First-principles data

alpha-N in Pa3̄, under 4 GPa / r²SCAN+D3(BJ) / calculated smallest direct gap 7.112 eV; vs experiment: N2 (Pa-3): optical gap 8.5 eV (film, 6 K, VUV absorption)
C₄H₄I₂CdN₂ in C2/c / rVV10 (remark: without LO-TO splitting) / top optical phonon 3129 cm-1
anatase TiO₂, ε_[100] = -0.5%, uniaxial / HSE / volume 11.3 Å³/atom; vs experiment: unstrained TiO2 (I41/amd): volume 11.17 Å³/atom (diffraction)
CH4N2Te in P4/nmm / r²SCAN+D3(BJ) / volume 13.3 Å³/atom
Pd2Te in P63/mmc / GGA-PBEsol / energy of formation -0.24 eV/atom
C₄H₄N₆S₂ in C2/c, under 2 GPa / r²SCAN+D3(BJ) / lattice constant a 13.18 Å / lattice constant b 5.926 Å / lattice constant c 9.878 Å / density 2.024 g/cm³ / mean distance to the nearest neighbour 1.245 Å / shortest distance from N to its first shell of neighbours 1.045 Å; vs experiment: C4H4N6S2 (C2/c): a = 14.052, b = 6.404, c = 9.928 Å (single crystal, 293 K, single-crystal X-ray diffraction, on the paper's own axes)
Co5Al in P4/mmm / BEEF-vdW / density of states within about 0.2 eV of the Fermi level 1.065 states/eV per atom / spin polarisation near the Fermi level -68.32 % / largest spin moment on one atom 1.704 μB
Gd₄Rb₃CsO₈ in R3̄m / r²SCAN (remark: without LO-TO splitting) / top optical phonon 496 cm-1
MgCd3Zn2S6 in P3m1 / GGA-PBEsol / density 4.205 g/cm³ / mean distance to the nearest neighbour 2.420 Å / lattice constant a 3.981 Å / lattice constant c 19.69 Å / mean distance from the S site to its 4 nearest neighbours 2.448 Å
Ga₄In₃P₆As in Cm / r²SCAN / energy of formation -0.43 eV/atom
Ti3Co2Cu in P4/mmm / GGA-PBEsol / volume 13.0 Å³/atom
TiMnFePt in Pmmm / GGA-PBEsol / lowest optical phonon at the zone centre (negative if imaginary) 146.8 cm⁻¹